DFT results

crystal & symmetry & system & method & remark & result & measured \\
\hline
Sr5Au2Sn5 & C2/m & - & r2SCAN & - & a 16.73 Å; b lattice parameter 4.938 Å; unit-cell edge length c 11.06 Å & - \\
Ga$_{2}$S$_{2}$Te & I4$_{1}$md, #109 & Sn$_{\mathrm{Te}}$, 1/6 substitution & r2SCAN & - & a 7.131 Å; unit-cell edge length c 10.23 Å; ⟨d⟩ from the doped site to its 2 NNs 2.715 Å; volume change per atom -0.193 % & - \\
MgPtRh$_{2}$ & P4/mmm, #123 & - & r2SCAN & - & a 3.867 Å; unit-cell edge length c 3.882 Å & - \\
Ni2ZnSn4 & C2/m & - & r2SCAN & - & a 7.390 Å; b lattice parameter 4.274 Å; unit-cell edge length c 8.955 Å; mass density 8.028 g/cm³; mean nearest-neighbor separation 2.592 Å; mean nearest-neighbour (NN) distance of tin for a coordination number of 4 2.685 Å & - \\
NPuTe & P4/nmm, #129 & Sb$_{\mathrm{Te}}$, Sb doping level: 12.5% & rVV10 & - & a 3.990 Å; unit-cell edge length c 7.710 Å; ⟨d⟩ from the doped site to its 18 NNs 3.655 Å; volume change per atom 0.171 % & - \\
Ag2FeSnS4 & Fmm2 & - & PBEsol & - & a 7.752 Å; b lattice parameter 7.768 Å; unit-cell edge length c 11.59 Å & - \\
MgPb$_{2}$Se$_{3}$ & P$\bar{3}$m1, #164 & Br$_{\mathrm{Se}}$ (site 3 of 4), 1/18 substitution & r2SCAN & - & a 4.149 Å; unit-cell edge length c 21.41 Å; ⟨d⟩ from the doped site to its 6 NNs 3.225 Å; volume change per atom 0.547 % & - \\
CoHfSi & P4/nmm, #129 & Cu$_{\mathrm{Co}}$, 1/8 substitution & r2SCAN & - & a 3.710 Å; unit-cell edge length c 6.334 Å; ⟨d⟩ from the doped site to its 4 NNs 2.362 Å; volume change per atom 0.487 % & - \\
3R-CuInO$_{2}$ & - & Au$_{\mathrm{Cu}}$, 1/7 substitution & r2SCAN & - & a 3.310 Å; unit-cell edge length c 17.56 Å; ⟨d⟩ from the doped site to its 2 NNs 2.008 Å; volume change per atom 0.946 % & - \\
UAu2Al2 & Cmme & Lu substituting for U, 1 in 6 & PBEsol & not the ground state & a 5.978 Å; b lattice parameter 6.072 Å; unit-cell edge length c 10.49 Å; ⟨d⟩ from the doped site to its 16 NNs 3.314 Å; volume change per atom -0.224 % & - \\
AsGa$_{2}$N & Pm, #6 & C$_{\mathrm{N}}$ (site 3 of 3), 1/6 substitution & r2SCAN & - & a 6.227 Å; b lattice parameter 3.547 Å; unit-cell edge length c 8.996 Å; ⟨d⟩ from the doped site to its 4 NNs 2.038 Å; volume change per atom -0.111 % & - \\
AlAs$_{4}$B$_{2}$Ga & Amm2, #38 & In$_{\mathrm{Al}}$, 1/4 substitution & r2SCAN & - & a 3.675 Å; b lattice parameter 7.345 Å; unit-cell edge length c 10.86 Å; ⟨d⟩ from the doped site to its 4 NNs 2.521 Å; volume change per atom 1.523 % & - \\
AlGaN$_{4}$Sc$_{2}$ & Cm, #8 & Zn$_{\mathrm{Al}}$, 1/4 substitution & r2SCAN & - & a 11.18 Å; b lattice parameter 3.398 Å; unit-cell edge length c 6.103 Å; ⟨d⟩ from the doped site to its 4 NNs 2.084 Å; volume change per atom 0.215 % & - \\
MnMoO$_{6}$Te & - & nanosheet & HSE06 & - & a 5.084 Å; b lattice parameter 5.318 Å; z$_{max}$ − z$_{min}$ of the atomic positions 7.703 Å & - \\
Ir$_{2}$NiZr & P4/mmm, #123 & Fe$_{\mathrm{Ni}}$, 1/8 substitution & r2SCAN & doubtful & a 3.945 Å; unit-cell edge length c 3.801 Å; ⟨d⟩ from the doped site to its 12 NNs 2.766 Å; volume change per atom 0.526 % & - \\
Cs$_{2}$Mn$_{3}$Te$_{4}$ & Ibam, #72 & - & r2SCAN & not the ground state & a 6.631 Å; b lattice parameter 13.02 Å; unit-cell edge length c 15.57 Å & a = 6.454, b = 12.752, c = 15.387 Å (108 K, diffraction, on the paper's own axes) \\